Simulation summary

LDA predicts that cubic RuAgO3 [#227] has a volume of 12.1 Å³/atom.
PBEsol gives cubic SrTiO3 [Pm-3m] (+1.5% uniaxial strain along [111]) a volume of 12.0 Å³/atom. In experiments on unstrained SrTiO3 (Pm-3m), the volume is 11.91 Å³/atom (diffraction).
TPSS gives trigonal Al3NPSb [#156] (+1.5% [11-20] uniaxial strain) a volume of 19.3 Å³/atom.
r2SCAN predicts that monoclinic Li7VAs4 [#15] has a volume of 17.8 Å³/atom.
GFN1-xTB (tight binding) predicts that Si3C2Ge [P3m1] (at 1.5 GPa) has a volume of 14.9 Å³/atom.
MACE-MPA-0 (machine-learned potential) gives rhombohedral LaAuO2 [#166] a volume of 19.6 Å³/atom.
PBE predicts that tetragonal LuMn4Al8 [#139] (at p = 2 GPa) has a volume of 14.2 Å³/atom.
PBEsol gives rhombohedral ordered Na0.5Li0.5Ta0.5Nb0.5O3 [#146] a volume of 11.3 Å³/atom.
PBE gives NbTa2Si6 [C2/m] a volume of 14.8 Å³/atom.
PBEsol gives As2FeGaO6 [R3] a volume of 12.7 Å³/atom.
PET-OMat-S (machine-learned potential) predicts that orthorhombic ordered ZnSe0.5Te0.5 [#47] has a volume of 21.9 Å³/atom.
PET-OMAD-S (machine-learned potential) predicts that orthorhombic ordered W0.5Mo0.5O3 [#74] has a volume of 13.9 Å³/atom.
PET-OMat-S+D3(BJ) (machine-learned potential) gives tetragonal YGaN2 [#141] a volume of 12.3 Å³/atom.
PET-OMat-S (machine-learned potential) predicts that trigonal HfSi7C8 [#156] has a volume of 11.2 Å³/atom.
SevenNet-0+D3(BJ) (machine-learned potential) gives monoclinic SiGeCO6 [#3] a volume of 12.4 Å³/atom.
r2SCAN+D3(BJ) predicts that cubic Li [#229] has a volume of 20.3 Å³/atom. When it is measured, the volume is 21.61 Å³/atom (293 K, diffraction).